Calculated properties

Formula  Space group  Case  lab value  Method  Remark  Result
orthorhombic GeS (germanium monosulfide)  Cmcm, no. 63  on the lattice of GeSe  -  rev-vdW-DF2  -  mean NN distance 2.363 Å; mean S-site bond distance (CN = 5) 2.755 Å
GeO2  Ima2  -  -  DFT (PBEsol)  doubtful  mean NN distance 1.745 Å; unit cell dimension a 10.92 Å; lattice parameter b 8.301 Å; unit cell dimension c 5.080 Å; mean Ge-site bond distance (CN = 4) 1.752 Å
TaSe2 (tantalum diselenide)  -  two-dimensional crystal, +1.5% uniaxial strain along a shortest lattice vector, other dimensions held  -  DFT (PBE)  -  mean NN distance 2.613 Å; vertical height h between the lowest and highest atoms 3.339 Å; distance from selenium to the closest atom in its first coordination shell 2.613 Å; longest Se bond length in the first coordination shell 2.624 Å
MnNiP2S6  -  two-dimensional crystal, -2% uniaxial strain along a shortest lattice vector  -  DFT (PBE)  -  mean NN distance 2.137 Å; vertical height h between the lowest and highest atoms 3.196 Å; distance from manganese to the closest atom in its first coordination shell 2.567 Å; longest Mn bond length in the first coordination shell 2.597 Å; in-plane transverse strain 0.600 %
NaCl-type ytterbium monoselenide  -  -  a = 5.66 Å (diffraction)  DFT (PBE)  doubtful  mean NN distance 2.952 Å; unit cell dimension a 5.905 Å; mean Se-site bond distance (CN = 6) 2.952 Å
LaHfNO2  Pmma  on the lattice of LaTiNO2  -  DFT (PBE)  -  mean NN distance 2.080 Å; mean Hf-site bond distance (CN = 6) 1.997 Å
trigonal CoCuSn2  P-3m1, no. 164  -2.4% biaxial strain in the (11-20) plane, other dimensions held  -  DFT (PBEsol)  -  mean NN distance 2.497 Å; distance from copper to the closest atom in its first coordination shell 2.461 Å; longest Cu bond length in the first coordination shell 2.626 Å
TiSnTeSSe2  -  two-dimensional crystal, +0.5% biaxial strain in its plane  -  DFT (PBE)  -  mean NN distance 2.575 Å; vertical height h between the lowest and highest atoms 3.647 Å; distance from titanium to the closest atom in its first coordination shell 2.317 Å; longest Ti bond length in the first coordination shell 2.939 Å
ordered W0.5Mo0.5Te2  -  two-dimensional crystal, +2% uniaxial strain along a shortest lattice vector, other dimensions held  -  DFT (PBEsol)  -  mean NN distance 2.731 Å; vertical height h between the lowest and highest atoms 4.116 Å; distance from tungsten to the closest atom in its first coordination shell 2.693 Å; longest W bond length in the first coordination shell 2.849 Å
wurtzite aluminum antimonide  P63mc, no. 186  +1.5% shear strain between [1-100] and [0001]  -  DFT (PBEsol)  -  mean NN distance 2.665 Å; distance from antimony to the closest atom in its first coordination shell 2.664 Å; longest Sb bond length in the first coordination shell 2.678 Å
PbF2 (lead(II) fluoride)  -  two-dimensional crystal  -  DFT (PBE)  -  mean NN distance 2.504 Å; vertical height h between the lowest and highest atoms 1.987 Å; unit cell dimension a 3.982 Å; mean F-site bond distance (CN = 3) 2.504 Å
GeSi4C5  R3m  +3% biaxial strain in the (0001) plane, other dimensions held  -  DFT (PBE)  -  mean NN distance 1.923 Å; distance from germanium to the closest atom in its first coordination shell 1.983 Å; longest Ge bond length in the first coordination shell 2.017 Å